Simulation summary

[DFT (LDA)] trigonal W3MoSSe7 (P3m1), under biaxial strain of +2% in the (0001) plane: cell volume per atom = 20 Å³ per atom
[DFT-PBEsol] orthorhombic W2CrMoO12 (Imm2), at a pressure of 4 GPa: cell volume per atom = 13 Å³ per atom
[DFT-PBEsol] tetragonal Sr2ZrHfO6 (P4/mmm): cell volume per atom = 14 Å³ per atom
[DFT-PBE] ferroelectric LiTaO3, under biaxial strain of +2.4% in the (0001) plane: cell volume per atom = 11 Å³ per atom; vs observed: unstrained LiTaO3 (R3c): volume 10.57 Å³/atom (293 K, diffraction)
[PBE+D3(BJ)] zincite (ZnO): cell volume per atom = 12 Å³ per atom; vs observed: volume 11.80 Å³/atom (diffraction)
[DFT-PBE] Ta2MoVC4 (C2/m), +2% biaxial strain in the (001) plane: cell volume per atom = 11 Å³ per atom
[PBE+D3(BJ)] 1T-IrTe2: cell volume per atom = 24 Å³ per atom; vs observed: IrTe2 (C2): volume 23.77 Å³/atom (100 K, diffraction)
[PBE+D3(BJ)] 1T-SnSe2 (P-3m1): cell volume per atom = 26 Å³ per atom; vs observed: volume 25.64 Å³/atom (diffraction)
[DFT-PBEsol] rock-salt GeSe (Fm-3m): cell volume per atom = 22 Å³ per atom; vs observed: GeSe (Pnma): volume 22.57 Å³/atom (diffraction)
[DFT-PBEsol] AgAuIn2O4 (P-6m2): cell volume per atom = 15 Å³ per atom
[DFT-r2SCAN] tetragonal KLaHf2Se6 (P4/mmm): cell volume per atom = 28 Å³ per atom
[PET-OMat-S (machine-learned potential)] anatase-type ZrO2, under biaxial strain of +1.5% in the (001) plane: cell volume per atom = 15 Å³ per atom; vs observed: unstrained ZrO2 (P21/c): volume 11.73 Å³/atom (298 K, diffraction)
[DFT-PBE] monoclinic Al2Cu (C2/m), under biaxial strain of -0.5% in the (001) plane: cell volume per atom = 15 Å³ per atom; vs observed: unstrained Al2Cu (I4/mcm): volume 14.96 Å³/atom (diffraction)
[DFT-PBEsol] rhombohedral Ag3Au3GaSb (R3m): cell volume per atom = 18 Å³ per atom
[BLYP] pyrite FeS2 (Pa-3): cell volume per atom = 14 Å³ per atom; vs observed: volume 13.24 Å³/atom (diffraction)
[SevenNet-l3i5 (machine-learned potential)] SnSi3O8 (P3m1): cell volume per atom = 20 Å³ per atom